Simulation summary

ordered Sn$_{0.5}$Ge$_{0.5}$ (Imm2), under uniaxial strain of +2.4% in the [010] direction by PET-OMAD-S (machine-learned potential) → atomic volume 28.8 Å³/atom
Rb2Ge2H5Br (P4/mmm) by PBE → calculated E$_g$ 0.00 eV
BiInTe$_3$, isolated sheet by MACE-MPA-0 (machine-learned potential) (remark: without LO-TO splitting) → maximum zone-center phonon frequency (no LO-TO splitting) 155 1/cm
NaTlIn$_2$C$_2$ (P-6m2) by PBE → near-Fermi-level density of states (DOS, window half-width ≈ 0.2 eV) 0.278 states/eV per atom
Hf$_3$V$_2$CN$_4$ (R-3m) by PBE → calculated E$_g$ 0.00 eV
layered hexagonal aluminium nitride, -0.75% equibiaxial strain in (10-10) by r2SCAN → static k value 16.8; vs experiment: unstrained AlN (wurtzite, P63mc): static permittivity 8.5 (approximate)
ordered InAs$_{0.5}$Sb$_{0.5}$ (P4mm), initial symmetry P4mm by SevenNet-l3i5 (machine-learned potential) → atomic volume 27.4 Å³/atom
B2 YAu by PBE → atomic volume 23.4 Å³/atom; vs experiment: volume 22.54 Å³/atom (diffraction)
Nb$_3$MoO$_6$ (R3) by r2SCAN → atomic volume 11.3 Å³/atom
Ba$_3$Pb$_3$Nb$_4$S$_{16}$ (C2/m) by PET-OMAD-S (machine-learned potential) → atomic volume 27.0 Å³/atom
VSnSe$_4$ (P3m1) by LDA (remark: doubtful: it includes the strain energy of another functional's geometry) → E$_f$ -0.42 eV/atom
ZrTiO4 (C2/m), +1.5% biaxial strain in the (010) plane by r2SCAN → frequency of the lowest Γ-point optical mode (negative values denote imaginary frequencies) 107.6 1/cm
RuTiS$_4$ (Cmmm), at 10 gigapascals by PBEsol → unit-cell parameter a 7.650 Å, cell length b 7.695 Å, length of lattice vector c 3.402 Å, density ρ 4.596 g cm⁻³, mean NN distance 2.278 Å, smallest first-neighbour distance of ruthenium 2.265 Å
Pb$_2$TiSnO$_6$ (Pmm2), +1% equibiaxial strain in (001) by B3LYP → calculated E$_g$ (direct) 3.467 eV
TiSi$_3$C$_4$ (P-4m2) by PBEsol → compression modulus 204 GPa
hafnium germanate (Cmmm) by PBEsol → static k value 20.4
ordered AlSe$_{0.5}$S$_{0.5}$, isolated sheet, +1% in-plane biaxial strain by PBE → mean NN distance 2.410 Å, vertical distance between the top and bottom atoms 4.787 Å, smallest first-neighbour distance of aluminum 2.367 Å, maximum first-shell Al–neighbour separation r$_{max}$ 2.590 Å
InSc$_3$O$_6$ (Cm) by PBEsol → density ρ 4.699 g cm⁻³, mean NN distance 2.039 Å, unit-cell parameter a 11.89 Å, cell length b 3.176 Å, length of lattice vector c 6.769 Å, angle β between the conventional lattice vectors a and c 107.1 deg
ordered PtS$_{0.5}$Se$_{1.5}$, isolated sheet, +2.4% in-plane biaxial strain by PBE → mean NN distance 2.490 Å, vertical distance between the top and bottom atoms 2.596 Å, smallest first-neighbour distance of platinum 2.436 Å, maximum first-shell Pt–neighbour separation r$_{max}$ 2.566 Å
InFeTiO$_4$ (Imma) by r2SCAN → calculated E$_g$ sampled on the k-grid (possibly larger than the full-zone gap, set to 0 when less than 0.1 eV) 0.00 eV
W2MoS6, sheet, +4.8% uniaxial strain along a shortest lattice vector by PBEsol → in-plane transverse strain -1.120 %
Pb$_2$HfSnO$_6$ (I4mm) by mBJ → hole effective mass m$_h$* harmonically averaged over directions 0.798 m_0
Pb$_3$ZrHf$_2$O$_9$ (P4mm) by LDA → calculated E$_g$ (direct) 2.519 eV
Mn$_4$Co$_4$CN (P4/mmm), at 1.5 gigapascals by PBEsol (remark: doubtful) → DOS at the Fermi level 1.190 states/eV per atom, spin polarization near E$_F$ -22.17 %